Computed values

Crystal & Symmetry & System & Method & Remark & Highest Γ-point phonon frequency [cm^-1] & expt. \\
\hline
antifluorite Mg$_{2}$Si & - & at 6 GPa & LDA & without LO-TO splitting & 333 & Mg2Si (Fm-3m) at ambient pressure: highest zone-centre phonon = 266.9 cm⁻¹ (300 K, infrared-active TO mode) \\
beta-Al$_{2}$TiO$_{5}$ & Cmcm & uniaxial strain ∥ [010]: -2.4% & PBEsol & without LO-TO splitting & 896 & - \\
KCuF2 & I-42d & - & PBEsol & without LO-TO splitting & 352 & - \\
Zn$_{2}$Hg$_{2}$SeTe$_{3}$ & P3m1 & - & LDA & without LO-TO splitting & 196 & - \\
In$_{4}$Cu$_{4}$BiSb$_{3}$ & P$\bar{4}$3m & - & PBEsol & without LO-TO splitting & 157 & - \\
RbK2NaBr4 & P2/m & +3% biaxial strain in the (001) plane & PBEsol & without LO-TO splitting & 140 & - \\
chalcopyrite CuInSe$_{2}$ & - & +1.6% (110) biaxial strain & PBEsol & without LO-TO splitting & 205 & unstrained CuInSe2 (I-42d): highest zone-centre phonon = 212 cm⁻¹ (unpolarised far-infrared reflectivity) \\
ZrNbTiN$_{3}$ & P6$_{3}$22 & - & MACE-MPA-0 (machine-learned potential) & without LO-TO splitting & 480 & - \\
Ti$_{6}$N & P$\bar{3}$1m & - & GFN1-xTB (tight binding) & without LO-TO splitting & 328 & - \\
Cd4SnTe5 & R-3m & - & r2SCAN & without LO-TO splitting & 144 & - \\
Ba$_{2}$RhPd & R3m & uniaxial strain ∥ [1$\bar{1}$00]: +0.75% & r2SCAN & without LO-TO splitting & 206 & - \\
Be$_{2}$Cd$_{4}$SeTe$_{5}$ & P3m1 & - & PET-OMat-S (machine-learned potential) & without LO-TO splitting & 505 & - \\
Ru & R$\bar{3}$m & - & PBEsol & without LO-TO splitting & 271 & - \\
MgZn$_{2}$O$_{3}$ & I4/mmm & -0.8% (001) biaxial strain & PBEsol & without LO-TO splitting & 509 & - \\
Cs$_{2}$Ti$_{2}$O$_{5}$ & C2/m & - & SevenNet-0 (machine-learned potential) & without LO-TO splitting & 886 & - \\
AuNCO & P21/m & - & rev-vdW-DF2 & without LO-TO splitting & 2253 & - \\
SrAuIn$_{2}$Ge & I4mm & - & LDA & without LO-TO splitting & 218 & - \\
β-ZrSi & Cmcm & uniaxial strain ∥ [010]: -1.2% & r2SCAN & without LO-TO splitting & 402 & - \\
HgZnSn2As4 & I-4 & - & r2SCAN & without LO-TO splitting & 232 & - \\
Ti$_{3}$PbB & Pm$\bar{3}$m & using the Ti$_{3}$GaB cell parameters & r2SCAN & without LO-TO splitting & 715 & - \\
fluorite-type CoSi$_{2}$ & - & [110]–[001] shear strain: +4.5% & HSE03 & without LO-TO splitting & 359 & - \\
BeMn$_{2}$O$_{3}$ & Imm2 & - & r2SCAN & not the ground state; without LO-TO splitting & 726 & - \\
Sr$_{2}$PdPtAs$_{2}$ & Pc & - & r2SCAN & without LO-TO splitting & 215 & - \\
Mg$_{4}$Se$_{3}$Te & Cm & uniaxial strain ∥ [010]: -1% & r2SCAN & without LO-TO splitting & 311 & - \\
K$_{2}$SCl$_{6}$ & C2/m & - & HSE06 & without LO-TO splitting & 353 & - \\
TlBiCl6 & P312 & on the lattice of InBiCl6 & SevenNet-0+D3(BJ) (machine-learned potential) & without LO-TO splitting & 248 & - \\
InAl$_{2}$GaAsBi$_{3}$ & Pm & at 3 GPa & PET-MAD-S 1.6 (machine-learned potential) & without LO-TO splitting & 335 & - \\
MgHfO3 & Cmcm & - & r2SCAN & without LO-TO splitting & 702 & - \\
Ti$_{6}$Ga$_{2}$C & P4/mmm & uniaxially strained by +2% along [001], zero transverse strain & r2SCAN & without LO-TO splitting & 702 & - \\
TaRuNiCu & Pmmm & (001) biaxial strain, ε$_{∥}$ = -2.4%, ε$_{⊥}$ = 0 & r2SCAN & without LO-TO splitting & 283 & - \\
Ta$_{2}$Si$_{3}$C$_{4}$Ge & I$\bar{4}$m2 & -1.5% (110) biaxial strain & PBEsol & without LO-TO splitting & 773 & - \\
NaPbIrH$_{6}$ & P3m1 & - & PET-OMAD-S (machine-learned potential) & without LO-TO splitting & 2029 & - \\